First-principles data

[MACE-MPA-0 (machine-learned potential)] NiRh3Al6 in Amm2: atomic volume = 13.6 Å³/atom
[HISS+SOC] In7N3Sb4 in R3, at 6 GPa: atomic volume = 22.4 Å³/atom
[LDA] MgSiN2 in Cm: atomic volume = 10.5 Å³/atom
[PET-OMat-S (machine-learned potential)] ScPdCu2Ni2 in Imm2: atomic volume = 13.3 Å³/atom
[PBEsol] ZrRhSb in F-43m, +1.5% biaxial strain in the (110) plane: atomic volume = 20.7 Å³/atom
[HISS] GdPb3 in R-3m: atomic volume = 28.6 Å³/atom; vs lab value: GdPb3 (Pm-3m): volume = 28.13 Å³/atom (diffraction)
[SCAN] Y2SbTe in R-3m: atomic volume = 29.5 Å³/atom
[PBEsol] SbAsN6 in R3, +0.5% uniaxial strain along [11-20]: atomic volume = 11.7 Å³/atom
[PET-OMat-S (machine-learned potential)] La2AuAg3 in Pmm2, at 2 GPa: atomic volume = 23.9 Å³/atom
[WC] HfOsIrAl in F-43m: atomic volume = 15.3 Å³/atom
[MACE-MPA-0 (machine-learned potential)] K2H6PbO6 in R-3 (remark: doubtful: it relaxed to a cell whose proportions differ from the given one's by over 8%): atomic volume = 11.8 Å³/atom
[WC] ZrIn6 in Fm-3m: atomic volume = 24.5 Å³/atom
[mBEEF] Mg3AuGa3Ge2 in P-62m: atomic volume = 18.1 Å³/atom
[r2SCAN+D3(BJ)] H2InBr5 in P1: atomic volume = 28.6 Å³/atom
[PBEsol] LaTiTaO6 in P-31c: atomic volume = 13.3 Å³/atom
[PBEsol] MgHg4Se4Te in I-4m2, +3.6% biaxial strain in the (001) plane: atomic volume = 29.7 Å³/atom
[r2SCAN] Rb2CsKAg4Te4 in C2/m: atomic volume = 34.9 Å³/atom
[HSE12] La3AuIn2 in P4/mmm: atomic volume = 29.6 Å³/atom
[r2SCAN] Zn2SSe in P3m1, at 1 GPa: atomic volume = 20.8 Å³/atom
[PBEsol] RbYS2 in P63/mmc, +0.75% biaxial strain in the (10-10) plane: atomic volume = 26.6 Å³/atom; vs lab value: unstrained RbYS2 (R-3m): volume = 26.95 Å³/atom (302 K, diffraction)
[HSE06] Hf3ScP4 in P3m1: atomic volume = 18.1 Å³/atom
[SCAN] KCuC2 in P4/mmm: atomic volume = 22.1 Å³/atom; vs lab value: KCuC2 (P42/mmc): volume = 22.92 Å³/atom (diffraction)
[r2SCAN] Fr2ZnCdI6 in P-3m1: atomic volume = 43.0 Å³/atom
[PBEsol] Pd7Co in Fm-3m: atomic volume = 14.2 Å³/atom
[r2SCAN] Sr2CdP2 in P3m1: atomic volume = 29.0 Å³/atom
[AM05] Ba2Hg3Ga in Pmm2: atomic volume = 27.3 Å³/atom
[LDA] AgBC4N4 in P-43m, -2% uniaxial strain along [001]: atomic volume = 17.9 Å³/atom
[r2SCAN] LiInS2 in I4/mcm: atomic volume = 20.8 Å³/atom; vs lab value: LiInS2 (Pna21): volume = 22.43 Å³/atom (diffraction)
[PET-OMat-S (machine-learned potential)] AlN in Fm-3m, at 20 GPa: atomic volume = 7.8 Å³/atom; vs lab value: AlN (P63mc) at ambient pressure: volume = 10.43 Å³/atom (diffraction)
[HSE06] CaY2Te3 in P-3m1: atomic volume = 30.0 Å³/atom
[r2SCAN+D3(BJ)] scheelite SrWO4 in I41/a: atomic volume = 14.5 Å³/atom
[LDA] NaLiAgBi in F-43m: atomic volume = 20.1 Å³/atom